At the GFN1-xTB (tight binding) level, Al2In5N7 (C2) shows a lowest q = 0 optical phonon frequency ν_opt (minus sign if imaginary) of 77.99 cm-1.
At the PBEsol level, TaN (P-62m) (-3% biaxial strain in the (0001) plane) shows a volume of 10.8 Å³/atom. When unstrained TaN (P-62m) is measured, the volume is 11.34 Å³/atom (diffraction).
At the CHGNet 0.3.0 (machine-learned potential) level, AlTi3HfN3 (P-3m1) (-0.5% strain applied along the [0001] axis) shows a volume of 12.0 Å³/atom.
At the PBE level, CoFe7 (C2/m) shows a volume of 11.5 Å³/atom.
At the AM05 level, 1T-palladium diselenide (at p = 3 GPa) shows a N(E) within ~0.2 eV of EF of 0.409 states/eV per atom and an average vF of 5.811 10⁵ m/s.
According to optB88-vdW, NaCl-type thallium monoiodide has a bulk modulus B of 17 GPa. Experimentally, TlI (Cmcm) has a bulk modulus of 17.1 GPa.
According to GLLB-SC, GaAl2P3 (P3m1) has a hole conductivity effective mass (directional harmonic mean) of 0.324 m_0.
At the PBE level, Al3Ga3PSb5 (P3m1) shows a theoretical Eg of 0.20 eV.
At the WC level, Heusler Co2MnSi (Fm-3m) (+6.75% shear strain between [110] and [001]) shows a N(E) within ~0.2 eV of EF of 0.303 states/eV per atom, an average vF of 5.144 10⁵ m/s, a spin polarization near the Fermi level of 97.37 % and a largest on-site spin moment of 2.843 Bohr magnetons. In experiments on unstrained Co2MnSi (Heusler, Fm-3m), the ordered moment is 3.57 μB (for Mn).
According to r²SCAN, cubic perovskite BiAlO3 (Pm-3m) has a conduction-band effective mass of 0.21 m_0.
At the LDA level, InAg3Eu4As4 (P-6m2) shows a volume of 22.1 Å³/atom.
At the PBE level, ZrZn3 (Pm-3m) shows a lowest q = 0 optical phonon frequency ν_opt (minus sign if imaginary) of 111.5 cm-1.
According to PBEsol, NbTaC2 (Cm) (+0.5% strain applied along the [001] axis) has a volume of 11.0 Å³/atom.
At the HSE06@PBE level, CaBaOS (Cmcm) shows a theoretical Eg of 3.23 eV.
According to PBE, TiCoAl2 (Fm-3m) has a net magnetization of 0.36 Bohr magnetons per atom.
According to SCAN, Cd2CaBaSi2 (Pmm2) has a N(E) within ~0.2 eV of EF of 0.336 states/eV per atom.